DFT results

MgTiO3 (space group C2/m)
functional: MACE-MPA-0 (machine-learned potential)
energy of formation: -3.06 eV/atom
experiment: MgTiO3 (R-3): formation enthalpy -1570 kJ/mol (298 K, Kubaschewski's thermochemical tables)

rock-salt SrO (space group Fm-3m), Cd substituting for Sr, 1 in 16
functional: AM05
computed widest gap near the Fermi level: 2.930 eV
computed gap between filled and empty levels: 2.930 eV
experiment: undoped SrO (NaCl type, Fm-3m): band gap 6.0 eV (approximate)

NbWSe4 (space group P-6m2), neutral Se vacancy (next to 3 W), 24-atom cell, from the pure elements
functional: PET-OMat-S (machine-learned potential)
remark: doubtful: it includes the strain energy of another functional's geometry
defect formation energy: 3.52 eV

corundum-type Ti2O3 (space group R-3c), (0001) surface, 6.9 Å film
functional: PBEsol
mean distance to the nearest neighbour: 1.910 Å
distance between the film's outermost nuclei: 5.534 Å
shortest distance between two atoms: 1.818 Å

ZrRe2 (space group P63/mmc), neutral N interstitial, 36-atom cell, Re-rich
functional: PET-OMat-S (machine-learned potential)
defect formation energy: 0.48 eV

Ga1 In1 N12 Sc4 Y6 (space group C2/m, monoclinic)
functional: optB88-vdW
remark: doubtful: it includes the strain energy of another functional's geometry
energy of formation: -1.85 eV/atom

alpha-quartz germania (space group P3₂21, trigonal)
functional: HSE06@PBE
computed widest gap near the Fermi level: 5.054 eV
computed gap between filled and empty levels: 5.054 eV
experiment: band gap 6.6 eV (hexagonal, quartz type)

germanium monoselenide (GeSe), 2D sheet
functional: PBE
electron affinity: 3.39 eV

Mo1 Re1 Se4 (space group C2/m, monoclinic), 2D sheet, 2L
functional: r²SCAN+rVV10
computed band gap: 0.00 eV

SnGe2Si9 (space group Cm)
functional: PET-OMAD-S (machine-learned potential)
volume: 21.4 Å³/atom

Ga1 Sb3 Se2 Te4, neutral tellurium vacancy (V(Te)) (site 2 of 4) in a sheet, periodic cell with 20 atoms
functional: PBE
height between the outermost atoms: 7.371 Å
mean outward shift of the defect site's first shell of neighbours: -0.059 Å
largest shift of a host atom: 1.198 Å

ordered Ta₀.₅Nb₀.₅As₀.₅P₀.₅ (112̄0) (space group P3m1, trigonal), 10.1 Å slab
functional: PBE
mean distance to the nearest neighbour: 2.521 Å
distance between the film's outermost nuclei: 8.773 Å
shortest distance between two atoms: 2.435 Å

Al1 I3 O9 (space group P6₃, hexagonal)
functional: SevenNet-0+D3(BJ) (machine-learned potential)
energy of formation: -1.05 eV/atom

Al1 Cu1 In1 Mn1 (110) (space group P4mm, tetragonal), 6.3 Å slab
functional: PBE
surface energy: 0.95 J/m2

Mg1 Ni2 Sn1 (110) (space group Fm3̄m, cubic), 8.6 Å slab
functional: PBE+rVV10L
work function: 4.16 eV

ordered Sn₀.₇₅Si₀.₂₅ (space group P4̄m2, tetragonal)
functional: PBE
density: 4.964 g/cm³
mean distance to the nearest neighbour: 2.716 Å
mean distance from Si to its 4 nearest neighbours: 2.676 Å
mean distance from Sn to its 4 nearest neighbours: 2.782 Å

Mo1 N2 Ta1 (space group P6₃/mmc, hexagonal), oxygen at the nitrogen position (O(N)), dopant: O, 25%
functional: r2SCAN
lattice constant a: 2.886 Å
lattice constant c: 11.80 Å
mean distance from the doped site to its 6 nearest neighbours: 2.331 Å
change in volume per atom: 1.830 %

B1 lithium chloride
functional: PBE
highest zone-centre vibration of the computed cell: 210.4 cm⁻¹

dititanium carbide (Ti₂C) (space group I4₁/amd, tetragonal), oxygen at the carbon position (O(C)), site fraction 1/8
functional: PBE
density of states within about 0.4 eV of the Fermi level: 0.579 states/eV per atom

Al4P2AsSb (space group R3m), (11-20) surface, 8.0 Å film
functional: HSEsol
computed band gap: 1.44 eV

Ce2 I2 Te1 (space group R3̄m, rhombohedral)
functional: LDA (VWN)
density of states within about 0.2 eV of the Fermi level: 3.385 states/eV per atom
spin polarisation near the Fermi level: 83.50 %
largest spin moment on one atom: 1.006 μB

ordered MoSeTe₀.₂₅S₀.₇₅ (space group Cm, monoclinic), neutral sulfur-on-selenium antisite (S(Se)) (site 3 of 4), periodic cell with 24 atoms
functional: PBE+D3(BJ)
mean outward shift of the defect site's first shell of neighbours: -0.021 Å
largest shift of a host atom: 0.022 Å

Ge1 Ir1 Ni1 Si1 (100) (space group Pmn2₁, orthorhombic), 3.5 Å slab
functional: WC
work function: 4.71 eV

rocksalt rubidium fluoride (space group Fm3̄m, cubic), neutral fluorine vacancy (V(F)), periodic cell with 32 atoms
functional: r²SCAN+rVV10
net spin moment of the cell: 1 μB
largest spin moment on one atom: 0.019 μB